PET-OMAD-S+D3(BJ) (machine-learned potential) predicts that rhombohedral Sb₂Se₃ has a volume of 24.8 Å³ per atom. When Sb2Se3 (Pnma) is measured, the volume is 26.92 Å³/atom (diffraction).
PET-OMat-S (machine-learned potential) gives Ti6CN5 (space group C2/m) (+3% biaxial strain in the (001) plane) a volume of 10.1 Å³ per atom.
PBE+D3 gives tetragonal LiInO₂ a volume of 11.2 Å³ per atom.
PBE predicts that B27 FeB (+0.75% [010] uniaxial strain) has a volume of 8.0 Å³ per atom. When unstrained FeB (Pnma) is measured, the volume is 8.23 Å³/atom (300 K, diffraction).